## BiPbO2 (P63/mmc)
MACE-MPA-0 (machine-learned potential) results
volume per atom: 20.3 Å³/atom

## nickel nitride (Ni3N) (#182)
PBE results
length of lattice vector a: 4.616 Å
c lattice constant: 4.298 Å
theoretical density: 7.958 g cm⁻³
average nearest-neighbour interatomic distance: 1.884 Å
experiment: a = 4.63, c = 4.31 Å; Ni3N (hexagonal, P6322): density = 7.66 g/cm³

## Ni2 Si1 V1 (#25)
PET-OMat-S (machine-learned potential) results
Hill-averaged shear modulus G_H: 52.25 GPa
VRH Young's modulus: 143.9 GPa
polycrystalline Poisson's ratio ν (Hill average): 0.377
isotropic aggregate V_P: 6.131 km/s
transverse elastic wave velocity in the polycrystal: 2.726 km/s
θ_D from elastic constants: 404.6 K

## Cu4 Se3 Tl1 (#123), [001] axis strained by -3%, remaining dimensions unchanged
PBEsol results
mean density of states in a window of roughly ±0.2 eV centred on E_F: 0.347 states/eV per atom
energy difference ΔE with respect to the unstrained lattice: 4.476 meV per atom
tension-positive uniaxial stress: -2.465 GPa

## cubic perovskite yttrium orthoaluminate
PBEsol results
directional harmonic mean hole mass ⟨1/m_h*⟩⁻¹: 0.727 m_e
Hill-averaged shear modulus G_H: 147.0 GPa
VRH Young's modulus: 358.8 GPa
elastic stiffness coefficient c11: 398.8 GPa
elastic stiffness coefficient c12: 121.0 GPa

## Hf2 Si3 Ti2 V1 (#6), (010)-plane biaxial strain: +1.5%, cell clamped out of plane
PBE results
mean density of states in a window of roughly ±0.2 eV centred on E_F: 0.685 states/eV per atom
spin polarisation in the vicinity of the Fermi level: 3.23 %
highest spin magnetic moment among all atomic sites: 0.501 Bohr magnetons
energy difference ΔE with respect to the unstrained lattice: 6.877 meV per atom
half-trace of the in-plane stress tensor (compression negative): 4.280 GPa

## Fe1 Mn2 Ni4 Pt1 (#25)
PBEsol results
length of lattice vector a: 3.574 Å
b-axis length: 3.581 Å
c lattice constant: 7.156 Å
theoretical density: 10.80 g cm⁻³
average nearest-neighbour interatomic distance: 2.490 Å
minimum first-shell coordination distance d_min of Fe: 2.471 Å

## tetragonal germanium dioxide
PET-OMAD-S (machine-learned potential) results
Hill-averaged shear modulus G_H: 128.8 GPa
VRH Young's modulus: 325.2 GPa
elastic stiffness coefficient c11: 282.7 GPa
elastic stiffness coefficient c12: 179.7 GPa
elastic stiffness coefficient c13: 164.6 GPa
elastic stiffness coefficient c33: 528.9 GPa
experiment: shear modulus = 150.8 GPa (rutile structure, 298 K, isotropic average), Young's modulus = 378 GPa (tetragonal, isotropic average), C11 = 337.2 GPa (single crystal, ultrasonics), C12 = 188.2 GPa (rutile structure, 298 K), C13 = 187.4 GPa (rutile structure, 298 K), C33 = 599.4 GPa (single crystal, ultrasonics)

## beta-silicon nitride (#176), P63/m symmetry prior to optimization
PBE0@PBE results
theoretical direct gap E_g,dir: 6.744 eV
experiment: Si3N4 (Fd-3m): band gap = 4.85 eV (powder, soft X-ray emission and absorption)

## Al1 N1 O4 (#4)
PBEsol results
CBM effective mass: 0.56 m_e

## Ge1 Ni2 Zn1 Zr2 (#38), [010] axis strained uniaxially by +2%
MACE-MPA-0 (machine-learned potential) results
energy difference ΔE with respect to the unstrained lattice: 3.004 meV per atom
tension-positive uniaxial stress: 3.074 GPa

## Br1 Cu1 P1 Sb1 (#156), using the CuSbPI cell parameters
SCAN results
theoretical direct gap E_g,dir: 0.652 eV

## Cr1 O6 W1, freestanding sheet
PBEsol results
remark: doubtful
E_vac − E_CBM: 8.02 eV

## Al2 Cu1 Ru1 (#67), [100] axis strained uniaxially by -1.2%
MACE-MPA-0 (machine-learned potential) results
energy difference ΔE with respect to the unstrained lattice: 1.960 meV per atom
tension-positive uniaxial stress: -3.949 GPa

## Mo3 Nb1 S8 (#25)
r2SCAN+D3(BJ) results
largest S–ligand distance in the first coordination shell: 2.449 Å

## O5 Ta1 V1 (#11)
PBE+D3(BJ) results
remark: doubtful: the cell's symmetry or starting geometry may have kept it from a lower structure
theoretical direct gap E_g,dir: 2.100 eV

## Ni2 Ta1 (#139)
r²SCAN results
mean density of states in a window of roughly ±0.2 eV centred on E_F: 0.394 states/eV per atom
mean Fermi speed: 4.526 10⁵ m/s

## Ir1 Pt1 Si2 (#31), (001) plane strained biaxially by +2%
LDA results
mean density of states in a window of roughly ±0.2 eV centred on E_F: 0.136 states/eV per atom
energy difference ΔE with respect to the unstrained lattice: 13.14 meV per atom
half-trace of the in-plane stress tensor (compression negative): 7.163 GPa

## As2 Ga3 P1 (#44)
GFN1-xTB (tight binding) results
remark: without LO-TO splitting
highest phonon wavenumber at q = 0 (without LO–TO splitting): 308 cm^-1

## germanium nitride (Ge3N4) (#220), [110] axis strained uniaxially by +2.4%
PBEsol results
theoretical density: 5.689 g cm⁻³
average nearest-neighbour interatomic distance: 1.852 Å
minimum first-shell coordination distance d_min of N: 1.850 Å
largest N–ligand distance in the first coordination shell: 1.865 Å
mean transverse normal strain: -0.618 %
experiment: unstrained Ge3N4 (phase not stated): density = 5.25 g/cm³ (300 K)

## TiRuSi2 (P4/mmm)
LDA results
volume per atom: 13.1 Å³/atom

## In5GaAs6 (Pm)
PBE results
volume per atom: 28.6 Å³/atom

## KSrHfBiO6 (F-43m), -0.75% biaxial strain in the (111) plane
PBE results
energy difference ΔE with respect to the unstrained lattice: 1.397 meV per atom
half-trace of the in-plane stress tensor (compression negative): -1.865 GPa

## Ge1 O6 Si2 (#21), (100) plane strained biaxially by +3.6%
r²SCAN results
CBM effective mass: 0.52 m_e

## Cd1 Ga4 Mg1 O8 (#216), [110] axis strained by +2%, remaining dimensions unchanged
PBEsol results
average nearest-neighbour interatomic distance: 2.017 Å
minimum first-shell coordination distance d_min of Cd: 2.119 Å
largest Cd–ligand distance in the first coordination shell: 2.121 Å

## zinc blende indium phosphide (#216)
LDA results
remark: without LO-TO splitting
highest phonon wavenumber at q = 0 (without LO–TO splitting): 305 cm^-1
experiment: highest zone-centre phonon = 304 cm⁻¹ (at room temperature, by Raman scattering, on a single crystal)

## Pb1 S1 Se1 Sn1 (#25), (001) plane strained biaxially by -0.75%
PET-OMat-S (machine-learned potential) results
energy difference ΔE with respect to the unstrained lattice: 0.749 meV per atom
half-trace of the in-plane stress tensor (compression negative): -0.571 GPa

## Ni3 Pd1 Si2 (#164)
PBE results
volume per atom: 11.9 Å³/atom

## Cu2 Ge1 O6 Sn1 (#146)
PBE results
theoretical density: 6.265 g cm⁻³
average nearest-neighbour interatomic distance: 1.981 Å
length of lattice vector a: 5.215 Å
c lattice constant: 13.99 Å
average first-shell bond length around the Cu site: 2.094 Å

## Ca1 H1 Li1 O4 Si1 (#4)
rSCAN results
CBM effective mass: 0.50 m_e

## wolframite-type scandium tantalate (#13), (001)-plane biaxial strain: -4.5%, cell clamped out of plane
PET-MAD-S 1.6+D3(BJ) (machine-learned potential) results
energy difference ΔE with respect to the unstrained lattice: 65.59 meV per atom
half-trace of the in-plane stress tensor (compression negative): -21.94 GPa

## Mn2 Re1 Sn1 (#225)
PBE results
remark: doubtful
theoretical density: 12.37 g cm⁻³
average nearest-neighbour interatomic distance: 2.625 Å
length of lattice vector a: 6.062 Å
avg. NN distance at the Re site (8 neighbors): 2.625 Å